{"compound": "FePt3", "space_group": "P4/mmm", "system": "at p = 3 GPa", "method": "DFT (PBEsol)", "lattice constant a [Å]": 3.851, "lattice constant c [Å]": 3.808, "density [g/cm³]": 18.85, "mean distance to the nearest neighbour [Å]": 2.708, "shortest distance from Fe to its first shell of neighbours [Å]": 2.708, "longest distance from Fe to its first shell of neighbours [Å]": 2.723, "experiment": "FePt3 (isoferroplatinum, Pm-3m) at ambient pressure: density = 18.42 g/cm³ (calculated from X-ray cell)"}
{"compound": "HfMo2N3", "space_group": "C2/m", "system": "+1.6% uniaxial strain along [010]", "method": "DFT (r2SCAN)", "lattice constant a [Å]": 12.42, "lattice constant b [Å]": 3.003, "lattice constant c [Å]": 7.607, "density [g/cm³]": 10.67, "mean distance to the nearest neighbour [Å]": 2.189, "shortest distance from Hf to its first shell of neighbours [Å]": 2.185}
{"compound": "YIn2Ga9N12", "space_group": "P1", "system": "+3% biaxial strain in the (010) plane", "method": "DFT (PBE)", "lattice constant a [Å]": 6.512, "lattice constant b [Å]": 6.623, "lattice constant c [Å]": 8.796, "density [g/cm³]": 5.736, "mean distance to the nearest neighbour [Å]": 2.006, "shortest distance from In to its first shell of neighbours [Å]": 2.128}
{"compound": "ScNiSi3", "space_group": "Cmmm", "method": "DFT (PBE)", "lattice constant a [Å]": 3.843, "lattice constant b [Å]": 20.75, "lattice constant c [Å]": 3.831}
{"compound": "BaPb3", "space_group": "R-3m", "method": "DFT (r2SCAN)", "lattice constant a [Å]": 7.389, "lattice constant c [Å]": 26.10, "density [g/cm³]": 9.189, "mean distance to the nearest neighbour [Å]": 3.380, "shortest distance from Pb to its first shell of neighbours [Å]": 3.164, "longest distance from Pb to its first shell of neighbours [Å]": 4.226, "experiment": "a = 7.291, c = 25.644 Å (diffraction), density = 9.62 g/cm³ (Mg3In type, single crystal, X-ray density, single-crystal X-ray diffraction)"}
{"compound": "Pb3ZnS4", "space_group": "R-3m", "system": "at p = 1 GPa", "method": "DFT (PBEsol)", "lattice constant a [Å]": 3.978, "lattice constant c [Å]": 39.63, "density [g/cm³]": 7.478, "mean distance to the nearest neighbour [Å]": 2.793, "shortest distance from Pb to its first shell of neighbours [Å]": 2.898, "longest distance from Pb to its first shell of neighbours [Å]": 2.924}
{"compound": "InBNP", "space_group": "P-6m2", "system": "at 1 GPa", "method": "PBE+D3(BJ)", "lattice constant a [Å]": 3.413, "lattice constant c [Å]": 6.475, "density [g/cm³]": 4.338, "mean distance to the nearest neighbour [Å]": 1.970, "mean distance from the In site to its 3 nearest neighbours [Å]": 1.970}
{"compound": "CaMnF5", "space_group": "C2/c", "method": "PBE+U", "lattice constant a [Å]": 9.122, "lattice constant b [Å]": 6.447, "lattice constant c [Å]": 8.009, "β of the conventional cell [°]": 116.2}
{"compound": "BaSrHf2O6", "space_group": "P4/mmm", "system": "-1% uniaxial strain along [001]", "method": "DFT (r2SCAN)", "lattice constant a [Å]": 4.142, "lattice constant c [Å]": 8.186, "density [g/cm³]": 8.014, "mean distance to the nearest neighbour [Å]": 2.223, "shortest distance from Hf to its first shell of neighbours [Å]": 2.021, "longest distance from Hf to its first shell of neighbours [Å]": 2.072}
{"compound": "rhombohedral Sb", "space_group": "R-3m", "system": "at 6 GPa", "method": "DFT (PBE)", "lattice constant a [Å]": 4.262, "lattice constant c [Å]": 10.68, "density [g/cm³]": 7.219, "mean distance to the nearest neighbour [Å]": 2.918, "shortest distance from Sb to its first shell of neighbours [Å]": 2.918, "longest distance from Sb to its first shell of neighbours [Å]": 2.918, "experiment": "Sb (metallic, hexagonal, R-3m) at ambient pressure: density = 6.684 g/cm³; Sb (trigonal, R-3m) at ambient pressure: a = 4.307, c = 11.273 Å"}
{"compound": "MgCdZn4O6", "space_group": "P2/m", "system": "-0.8% (001) biaxial strain", "method": "DFT (r2SCAN)", "lattice constant a [Å]": 5.315, "lattice constant b [Å]": 3.044, "lattice constant c [Å]": 7.565, "density [g/cm³]": 6.706, "mean distance to the nearest neighbour [Å]": 2.130, "shortest distance from Mg to its first shell of neighbours [Å]": 2.143}
{"compound": "AgAuS", "space_group": "Fddd", "method": "DFT (PBEsol)", "lattice constant a [Å]": 9.553, "lattice constant b [Å]": 9.985, "lattice constant c [Å]": 10.14, "density [g/cm³]": 9.255, "mean distance to the nearest neighbour [Å]": 2.412, "shortest distance from S to its first shell of neighbours [Å]": 2.307, "experiment": "AgAuS (petrovskaite): density = 9.44 g/cm³ (X-ray density)"}